DFT results

SiC (silicon carbide) (P-6m2, no. 187) was studied in PBEsol on HSE06 bands with spin–orbit coupling, where its isotropic average of the electron mobility at room temperature equals 217.0 cm2/V·s, its basal-plane electron mobility at room temperature equals 286.3 cm2/V·s, its μ_e along c at room temperature equals 78.43 cm2/V·s, its mean μ_e in the strained plane at room temperature equals 286.3 cm2/V·s, its out-of-plane component of the electron mobility μ_n under in-plane strain (300 K) equals 78.43 cm2/V·s and its directionally averaged hole mobility at room temperature equals 63.43 cm2/V·s. Measurements on SiC (4H, P63mc) find an electron mobility of 1000 cm²/(V s) (298 K, undoped), an electron mobility of 1000 cm²/(V s) (in the basal plane, 298 K, low doping) and an electron mobility of 1000 cm²/(V s) (along c, 298 K, light doping, 1e14 cm-3). Measurements on SiC (phase not stated) find a hole mobility of 40 cm²/(V s) (single crystal, 300 K). Within PBEsol on HSE06 bands with spin–orbit coupling, ordered In0.5Ga0.5N (P-4m2, no. 115) is found to have an isotropic average of the electron mobility at room temperature of 2921 cm2/V·s, a basal-plane electron mobility at room temperature of 3017 cm2/V·s, a μ_e along c at room temperature of 2730 cm2/V·s, a mean μ_e in the strained plane at room temperature of 2873 cm2/V·s, an out-of-plane component of the electron mobility μ_n under in-plane strain (300 K) of 3017 cm2/V·s and a directionally averaged hole mobility at room temperature of 119.8 cm2/V·s. Within PBEsol on HSE06 bands with spin–orbit coupling, zinc-blende HfC (F-43m) is found to have an isotropic average of the electron mobility at room temperature of 333.6 cm2/V·s. GaBP2 (P3m1, no. 156) (+1% (0001) biaxial strain) was studied in PBEsol on HSE06 bands with spin–orbit coupling, where its isotropic average of the electron mobility at room temperature equals 359.6 cm2/V·s, its mean μ_e in the strained plane at room temperature equals 369.3 cm2/V·s, its out-of-plane component of the electron mobility μ_n under in-plane strain (300 K) equals 340.2 cm2/V·s, its directionally averaged hole mobility at room temperature equals 571.9 cm2/V·s, its average μ_h in the strain plane at room temperature equals 669.7 cm2/V·s and its hole drift mobility perpendicular to the plane of strain (T = 300 K) equals 376.4 cm2/V·s. rutile stannic oxide (P4_2/mnm, no. 136) (-3% (001) biaxial strain) was studied in PBEsol on HSE06 bands with spin–orbit coupling, where its isotropic average of the electron mobility at room temperature equals 293.0 cm2/V·s, its mean μ_e in the strained plane at room temperature equals 247.9 cm2/V·s and its out-of-plane component of the electron mobility μ_n under in-plane strain (300 K) equals 383.2 cm2/V·s. Measurements on SnO2 (rutile, P42/mnm) find an electron mobility of 240 cm²/(V s) (highest reported, undoped). zinc-blende cadmium telluride (F-43m, no. 216) was studied in PBEsol on HSE06 bands with spin–orbit coupling, where its isotropic average of the electron mobility at room temperature equals 1289 cm2/V·s, its mean μ_e in the strained plane at room temperature equals 1289 cm2/V·s, its out-of-plane component of the electron mobility μ_n under in-plane strain (300 K) equals 1289 cm2/V·s, its directionally averaged hole mobility at room temperature equals 102.3 cm2/V·s, its average μ_h in the strain plane at room temperature equals 102.3 cm2/V·s and its hole drift mobility perpendicular to the plane of strain (T = 300 K) equals 102.3 cm2/V·s. Measurements on it find an electron mobility of 1050 cm²/(V s) (295 K) and a hole mobility of 100 cm²/(V s) (295 K). Within PBEsol on HSE06 bands with spin–orbit coupling, cubic gallium(III) phosphide is found to have an isotropic average of the electron mobility at room temperature of 280.4 cm2/V·s and a directionally averaged hole mobility at room temperature of 237.8 cm2/V·s. In the lab, it shows an electron mobility of 150 cm²/(V s) (zincblende, 300 K, intrinsic) and a hole mobility of 150 cm²/(V s) (sphalerite, 293 K). Within PBEsol on HSE06 bands with spin–orbit coupling, AlBP2 (P-4m2, no. 115) (+1% [100] uniaxial strain) (remark: doubtful) is found to have an isotropic average of the electron mobility at room temperature of 232.2 cm2/V·s, an electron mobility parallel to the applied stress at room temperature of 248.0 cm2/V·s, a μ_n (⊥ stress, avg., 300 K) of 224.2 cm2/V·s, a directionally averaged hole mobility at room temperature of 467.4 cm2/V·s, a 300 K mobility of holes in the loading direction of 59.82 cm2/V·s and a mean hole mobility transverse to the applied stress at room temperature of 671.2 cm2/V·s. rutile germania (P4_2/mnm, no. 136) was studied in PBEsol on HSE06 bands with spin–orbit coupling, where its isotropic average of the electron mobility at room temperature equals 397.3 cm2/V·s, its basal-plane electron mobility at room temperature equals 349.6 cm2/V·s, its μ_e along c at room temperature equals 492.9 cm2/V·s, its mean μ_e in the strained plane at room temperature equals 349.6 cm2/V·s and its out-of-plane component of the electron mobility μ_n under in-plane strain (300 K) equals 492.9 cm2/V·s. ordered Ga0.5Al0.5P (P3m1, no. 156) (-1% [0001] uniaxial strain) was studied in PBEsol on HSE06 bands with spin–orbit coupling, where its isotropic average of the electron mobility at room temperature equals 319.7 cm2/V·s, its electron mobility parallel to the applied stress at room temperature equals 295.1 cm2/V·s, its μ_n (⊥ stress, avg., 300 K) equals 331.9 cm2/V·s, its directionally averaged hole mobility at room temperature equals 152.7 cm2/V·s, its 300 K mobility of holes in the loading direction equals 116.9 cm2/V·s and its mean hole mobility transverse to the applied stress at room temperature equals 170.6 cm2/V·s. Within PBEsol on HSE06 bands with spin–orbit coupling, gallium antimonide-I (+1% [001] uniaxial strain) is found to have an isotropic average of the electron mobility at room temperature of 37690 cm2/V·s, an electron mobility parallel to the applied stress at room temperature of 36230 cm2/V·s, a μ_n (⊥ stress, avg., 300 K) of 38420 cm2/V·s, a directionally averaged hole mobility at room temperature of 1218 cm2/V·s, a 300 K mobility of holes in the loading direction of 1021 cm2/V·s and a mean hole mobility transverse to the applied stress at room temperature of 1317 cm2/V·s. In the lab, unstrained GaSb (sphalerite, F-43m) shows an electron mobility of 4000 cm²/(V s) (298 K). In the lab, unstrained GaSb (zinc blende, F-43m) shows a hole mobility of 0.085 m²/(V s) (298 K). ordered Mg0.5Zn0.5O (P3m1, no. 156) was studied in PBEsol on HSE06 bands with spin–orbit coupling, where its isotropic average of the electron mobility at room temperature equals 182.4 cm2/V·s, its basal-plane electron mobility at room temperature equals 205.8 cm2/V·s, its μ_e along c at room temperature equals 135.8 cm2/V·s, its mean μ_e in the strained plane at room temperature equals 205.8 cm2/V·s and its out-of-plane component of the electron mobility μ_n under in-plane strain (300 K) equals 135.8 cm2/V·s.